1. zirconium titanium hafnium oxide (ZrTiHf2O8) (C222, No. 21), constrained to the ZrTiGe2O8 lattice: LDA computed E_g (direct) 3.246 eV
2. intermetallic TaNiGa (F-43m, No. 216), +2% biaxial strain in (001), no Poisson relaxation: B1WC computed E_g (direct) 0.665 eV, strain energy 15.02 meV per atom, average in-plane normal stress (+ tensile, − compressive) 8.174 GPa
3. Sn3GeS2Se6 (P3m1, No. 156), ε_biax = +0.8% in the (0001) plane: r2SCAN computed E_g (direct) 0.723 eV
4. BeZnGe2As4 (I-4, No. 82), +1% strain along the [110] axis, no transverse cell relaxation: HSE06 computed E_g (direct) 1.494 eV, strain energy 0.957 meV per atom, uniaxial stress σ (positive in tension) 1.431 GPa
5. yttrium gold telluride (YAuTe2) (R-3m, No. 166): GW (G0W0@PBEsol) computed E_g (direct) 2.117 eV
6. Rb4HCl2Br (P2/m, No. 10), +1% strain along the [100] axis, no transverse cell relaxation: evGW@r2SCAN computed E_g (direct) 7.149 eV
7. LiLaOS (P4/nmm, No. 129): HSEsol computed E_g (direct) 4.072 eV
8. InAl2NP2 (Imm2, No. 44), ε_biax = -1.5% in the (001) plane: HSE06 computed E_g (direct) 1.774 eV
9. GaAl2NP2 (P3m1, No. 156): r2SCAN computed E_g (direct) 0.552 eV
10. zirconium tin oxide (Zr3SnO8) (P-43m, No. 215): LDA computed E_g (direct) 4.136 eV
11. LaCO3F (P-62m, No. 189): r2SCAN computed E_g (direct) 4.891 eV
12. YScO3 (R3c): evGW0@PBEsol computed E_g (direct) 6.737 eV
13. rubidium tin hydride (RbSnH2) (C2, No. 5): N12-SX computed E_g (direct) 2.565 eV
14. Ca2LaTaO6 (R-3), at 10 GPa: HSE06 computed E_g (direct) 5.596 eV
15. MgAg2SiTe4 (I-42m, No. 121), ε_biax = -1% in the (100) plane: B1WC computed E_g (direct) 1.411 eV
16. Ba2CdTeO6 (R-3), +2.4% biaxial strain in the (0001) plane: HSE06 computed E_g (direct) 2.767 eV; vs experiment: unstrained Ba2CdTeO6 (I4/m): band gap = 3.3 eV (powder, diffuse reflectance)
17. cesium aluminum sulfide (CsAlS2) (C2/c, No. 15), +1.6% [010] uniaxial strain: PBEsol computed E_g (direct) 3.441 eV
18. AsAt3 (R-3, No. 148), 6 GPa: HSE06+D3 computed E_g (direct) 1.691 eV
19. sodium mercury bismuth fluoride (NaHgBiF6) (P3, No. 143): HSE06 computed E_g (direct) 5.343 eV
20. scandium indium sulfide (ScInS2) (P63/mmc, No. 194): LC-ωPBE computed E_g (direct) 6.183 eV
21. barium strontium calcium oxide (BaSr2CaO4) (Cmmm, No. 65), ε_biax = -2.4% in the (001) plane: MVS computed E_g (direct) 3.336 eV
22. cadmium mercury zinc selenide (Cd3HgZn3Se7) (R3m, No. 160): HSE06 computed E_g (direct) 1.062 eV
23. zinc telluride (ZnTe) (R3m, No. 160): HSE06 computed E_g (direct) 2.389 eV; vs experiment: ZnTe (F-43m): band gap = 2.28 eV (298 K)
24. Ca4PCl5 (C2/m): r2SCAN computed E_g (direct) 2.299 eV